Calculated properties

Q: What does r2SCAN meta-GGA give for tetragonal Hf4ZrCo5 (P4/mmm) (remark: doubtful)?
A: The V/N is 16.0 Å³ per atom.

Experimentally, PdSi (Pnma) has a volume of 14.51 Å³/atom (diffraction).
Q: What does PET-OMat-S (machine-learned potential) give for orthorhombic palladium monosilicide?
A: The V/N is 15.1 Å³ per atom.

Task: estimate the DFT (PBEsol) result for orthorhombic WMo (Amm2).
Answer: V/N 15.5 Å³ per atom

Task: estimate the SOGGA result for Na5AuBr4 (C2/m).
Answer: V/N 25.8 Å³ per atom

Task: estimate the r2SCAN+SOC result for monoclinic Sc5Ga2N7 (C2/m).
Answer: V/N 10.9 Å³ per atom

Q: What does DFT (PBEsol) give for Hf2Ta2NbC5 (I4/mmm)?
A: The V/N is 11.4 Å³ per atom.

Q: What does PBEsol+SOC give for tetragonal SrAuAl6 (P4/mmm)?
A: The V/N is 20.1 Å³ per atom.

Q: What does MS0 give for orthorhombic K2InCl3 (Immm)?
A: The V/N is 32.0 Å³ per atom.

Task: estimate the HSE06 hybrid DFT result for K3H2F (P-3m1).
Answer: V/N 21.4 Å³ per atom

Q: What does r2SCAN meta-GGA give for trigonal ZrTiAs2 (P-3m1)?
A: The V/N is 18.9 Å³ per atom.

Q: What does PET-OMAD-S (machine-learned potential) give for Mo3WOs2Te8 (P1)?
A: The V/N is 24.7 Å³ per atom.

Q: What does HSE06 hybrid DFT give for CsRbCa2H6 (Fm-3m)?
A: The V/N is 19.1 Å³ per atom.

Task: estimate the r2SCAN meta-GGA result for orthorhombic Rb2Ni3S4 (Fmmm).
Answer: V/N 22.3 Å³ per atom

Task: estimate the DFT (PBEsol) result for Ba4Mg3Ag (P4/mmm).
Answer: V/N 37.3 Å³ per atom

Task: estimate the r2SCAN+D3(BJ) result for orthorhombic SrMg5In2 (Immm).
Answer: V/N 26.1 Å³ per atom

Q: What does r2SCAN meta-GGA give for tetragonal Ti2MoGe2 (P4/mbm)?
A: The V/N is 15.6 Å³ per atom.

Task: estimate the r2SCAN+D3(BJ) result for Ca4H2F2Br3Cl (Fmm2).
Answer: V/N 18.9 Å³ per atom

Task: estimate the r2SCAN meta-GGA result for cubic Nb2TaMo (Fm-3m).
Answer: V/N 17.3 Å³ per atom

Q: What does SevenNet-0 (machine-learned potential) give for orthorhombic HfZr5MnZn5 (Imm2)?
A: The V/N is 18.3 Å³ per atom.

Task: estimate the PET-OMat-S (machine-learned potential) result for monoclinic Ba4ZnCdAs2Sb2 (Cm).
Answer: V/N 35.3 Å³ per atom

Q: What does SevenNet-l3i5 (machine-learned potential) give for Rh2NiAl3 (P4/mmm)?
A: The V/N is 13.2 Å³ per atom.

In the lab, MgS (Fm-3m) shows a volume of 17.61 Å³/atom (diffraction).
Q: What does HSEsol give for cubic MgS (magnesium sulfide) (I-43m)?
A: The V/N is 28.1 Å³ per atom.

Task: estimate the DFT (PBEsol) result for TaV3Pt12 (Fmm2).
Answer: V/N 14.7 Å³ per atom

Q: What does SevenNet-0+D3(BJ) (machine-learned potential) give for Ti2GeO6 (P42/mnm)?
A: The V/N is 10.2 Å³ per atom.

Task: estimate the MACE-MPA-0 (machine-learned potential) result for WAu4 (I4/m).
Answer: V/N 17.2 Å³ per atom

Q: What does PET-OMat-S (machine-learned potential) give for NiGaO3 (R-3)?
A: The V/N is 9.8 Å³ per atom.

Task: estimate the BLYP result for cubic CuCdBi (F-43m).
Answer: V/N 24.5 Å³ per atom

Q: What does r2SCAN+rVV10 give for trigonal HgInTeI (P3m1)?
A: The V/N is 36.4 Å³ per atom.

Q: What does AM05 give for orthorhombic CaMgC3 (Pmn2_1)?
A: The V/N is 14.5 Å³ per atom.

Task: estimate the r2SCAN meta-GGA result for orthorhombic TiCoGe (Pnma).
Answer: V/N 13.6 Å³ per atom

Task: estimate the HSE06 hybrid DFT result for orthorhombic Ge3Si (Pmm2).
Answer: V/N 22.1 Å³ per atom

Q: What does r2SCAN meta-GGA give for monoclinic SrZn2AlSi (C2)?
A: The V/N is 19.6 Å³ per atom.